{"formula": "SnSb2Te4", "sg": "R-3m, rhombohedral", "measured": "a = 4.296, c = 41.546 Å (trigonal, XRD), density = 6.493 g/cm³ (trigonal, calculated from lattice parameters)", "xc": "r2SCAN+rVV10", "a-axis length [Å]": 4.340, "cell length c [Å]": 42.08, "mass density [g/cm^3]": 6.335, "⟨d_NN⟩ [Å]": 3.062, "d_min(Sn–first shell) [Å]": 3.136, "maximum first-shell Sn–neighbour separation r_max [Å]": 3.136}
{"formula": "Al3PdMn2", "sg": "P4/mmm, tetragonal", "case": "ferromagnetically ordered", "xc": "DFT-PBEsol", "a-axis length [Å]": 2.794, "cell length c [Å]": 10.10, "mass density [g/cm^3]": 6.265, "⟨d_NN⟩ [Å]": 2.580}
{"formula": "Nb2PtS6", "sg": "C2/m, monoclinic", "xc": "r2SCAN+D3(BJ)", "a-axis length [Å]": 11.84, "lattice parameter b [Å]": 3.271, "cell length c [Å]": 9.916, "mass density [g/cm^3]": 5.506, "⟨d_NN⟩ [Å]": 2.396, "conventional unit cell angle β [°]": 115.8}
{"formula": "Hg2SnMg2S5", "sg": "R3m, rhombohedral", "case": "under an applied pressure of 4 GPa", "xc": "DFT-r2SCAN", "a-axis length [Å]": 3.783, "cell length c [Å]": 46.99, "mass density [g/cm^3]": 6.235, "⟨d_NN⟩ [Å]": 2.646, "d_min(S–first shell) [Å]": 2.570, "maximum first-shell S–neighbour separation r_max [Å]": 2.826}
{"formula": "C14H8Hg2I4S6", "sg": "P-1, triclinic", "case": "(001) biaxial strain, ε = +2.25%", "measured": "C14H8Hg2I4S6 (P-1): a = 7.863, b = 8.193, c = 10.465 Å (single crystal, 100 K, single-crystal X-ray diffraction, on the paper's own axes)", "xc": "HSE06+D3", "a-axis length [Å]": 8.309, "lattice parameter b [Å]": 8.537, "cell length c [Å]": 10.34, "mass density [g/cm^3]": 3.208, "⟨d_NN⟩ [Å]": 1.534, "d_min(Hg–first shell) [Å]": 2.541}
{"formula": "PtSnTi2S8", "sg": "P3m1, trigonal", "case": "(0001) biaxial strain, ε = -2.4%", "xc": "r2SCAN+rVV10", "a-axis length [Å]": 3.432, "cell length c [Å]": 23.18, "mass density [g/cm^3]": 4.678, "⟨d_NN⟩ [Å]": 2.432, "d_min(Pt–first shell) [Å]": 2.367, "maximum first-shell Pt–neighbour separation r_max [Å]": 2.369}
{"formula": "Sn5Ge10Pb", "sg": "P3m1, trigonal", "case": "(0001) biaxial strain, ε = +2%", "xc": "DFT-r2SCAN", "a-axis length [Å]": 4.344, "cell length c [Å]": 27.93, "mass density [g/cm^3]": 5.555, "⟨d_NN⟩ [Å]": 2.582, "d_min(Ge–first shell) [Å]": 2.447, "maximum first-shell Ge–neighbour separation r_max [Å]": 2.757}
{"formula": "Au2CsP", "sg": "I4_1/amd, tetragonal", "xc": "DFT-r2SCAN", "a-axis length [Å]": 8.230, "cell length c [Å]": 8.551, "mass density [g/cm^3]": 6.397, "⟨d_NN⟩ [Å]": 2.691}
{"formula": "Pb2Sn2Zn2Ba3", "sg": "Cm, monoclinic", "xc": "DFT-r2SCAN", "a-axis length [Å]": 13.20, "lattice parameter b [Å]": 4.785, "cell length c [Å]": 9.714, "mass density [g/cm^3]": 6.516, "⟨d_NN⟩ [Å]": 2.980, "conventional unit cell angle β [°]": 96.90}
{"formula": "PtCoMnHf", "sg": "Pmmm, orthorhombic", "case": "(001) biaxial strain, ε = +1%", "xc": "DFT-PBEsol", "a-axis length [Å]": 3.697, "lattice parameter b [Å]": 3.906, "cell length c [Å]": 4.000, "mass density [g/cm^3]": 14.01, "⟨d_NN⟩ [Å]": 2.689, "d_min(Mn–first shell) [Å]": 2.689}
{"formula": "In2BiTe", "sg": "R-3m", "xc": "DFT-r2SCAN", "a-axis length [Å]": 4.378, "cell length c [Å]": 21.98, "mass density [g/cm^3]": 7.731, "⟨d_NN⟩ [Å]": 3.114}
{"formula": "MnPd11", "sg": "Immm", "case": "+1.6% biaxial strain in the (001) plane", "xc": "DFT-PBEsol", "remark": "not the ground state", "a-axis length [Å]": 3.927, "lattice parameter b [Å]": 7.870, "cell length c [Å]": 11.33, "mass density [g/cm^3]": 11.62, "⟨d_NN⟩ [Å]": 2.699, "d_min(Pd–first shell) [Å]": 2.690}